DFT results

PBEsol run on V2Na2MgBaO8 (No. 147) (remark: doubtful) finished: electron effective mass m* = 4.00 m₀
PET-MAD-S 1.6 (machine-learned potential) run on Al2Se3 (No. 9) finished: volume = 25.3 A^3/atom; vs lab value: volume 24.63 Å³/atom (diffraction)
r2SCAN+D3(BJ) run on Cu2B2STeSe2 (No. 5) (remark: doubtful: it includes the strain energy of another functional's geometry) finished: mixing energy relative to Cu2B2SSe3 and Cu2B2STe3 in the C2 structure = 16.04 meV atom⁻¹
HSEsol run on BaCaMgTe3 (Cmcm), -3% biaxial strain in the (100) plane finished: calculated bandgap = 1.98 eV